DFT results

[DFT (r2SCAN)] Li₂B₄O₇ [I4₁cd]: cell volume per atom = 9.0 Å^3/atom; vs observed: volume = 8.85 Å³/atom (diffraction)
[vdW-DF3-opt2, under hydrostatic pressure] chalcopyrite-type ZnGeP₂: compression modulus = 78 GPa; vs observed: bulk modulus = 79 GPa (energy-dispersive x-ray diffraction in a diamond anvil cell)
[revTPSS] rock-salt LaTe: elastic modulus C33 = 155 GPa, elastic modulus C44 = 7.4 GPa, elastic modulus C66 = 7.4 GPa
[DFT (r2SCAN)] CrB-type YSi: cohesive energy per atom = 5.29 eV/atom
[PBEsol with its own U and V] CrCl3 [C2/m], on the r2SCAN+U+rVV10 structure: Cr spin moment = 2.89 μB; vs observed: CrCl3 (hexagonal): ordered moment = 2.7 μB (for Cr, neutron diffraction)
[vdW-DF-cx] LuCd₄O₁₀B₃ [Cm]: calculated energy band gap = 2.08 eV
[RPBE] HgSO4 [Pmn21] (remark: it relaxed far from the starting structure): cell volume per atom = 18.3 Å^3/atom; vs observed: volume = 12.65 Å³/atom (diffraction)
[DD-RSH-CAM with spin-orbit coupling] tetragonal TiBaO₃ [P4mm], geometry: r2SCAN: calculated min. direct gap = 4.69 eV; vs observed: smallest direct gap = 3.05 eV (298 K, optical absorption)
[DFT (PBEsol)] B27 FeB: compression modulus = 318 GPa; vs observed: bulk modulus = 248 GPa (powder, X-ray diffraction in a diamond anvil cell to 24 GPa)
[optB86b-vdW] calcite-type FeBO₃: Fe spin moment = 3.68 μB; vs observed: ordered moment = 4.7 μB (for Fe, 77 K)
[DFT (PBEsol)] WCaO₄ [I4₁/a]: compressional wave velocity vp = 4.47 km s⁻¹, transverse sound velocity vt = 2.28 km s⁻¹, Debye temperature θD = 321 K; vs observed: longitudinal speed of sound = 4.553 km/s (tetragonal, 295 K, Hill average of single-crystal elastic constants), transverse speed of sound = 2.465 km/s (tetragonal, 295 K, Hill average of measured adiabatic single-crystal elastic constants), Debye temperature = 349.5 K (tetragonal, 293 K, from elastic constants, Hill average of measured adiabatic single-crystal elastic constants)
[rVV10] RbInS2 [C2/c]: a-axis length = 11.192 angstrom, lattice parameter b = 11.192 angstrom, length of lattice vector c = 15.674 angstrom, ∠(a, c) = 100.29 degrees; vs observed: a = 11.065, b = 11.064, c = 15.58 Å (single crystal, 153 K, single-crystal X-ray diffraction, on the paper's own axes)
[BEEF-vdW] D022 NbAl3 [I4/mmm]: cell volume per atom = 16.0 Å^3/atom
[DFT (r2SCAN)] ErBiW2O9 [Pnma]: cell volume per atom = 13.6 Å^3/atom; vs observed: volume = 13.79 Å³/atom (293 K, diffraction)
[BLYP] rock-salt MnO [Fm3̄m] (remark: without LO-TO splitting): highest optical phonon frequency at Γ = 141 cm-1; vs observed: highest zone-centre phonon = 267 cm⁻¹ (295 K, infrared reflectivity)
[DFT (r2SCAN)] OsO4 [C2/c]: cohesive energy per atom = 4.87 eV/atom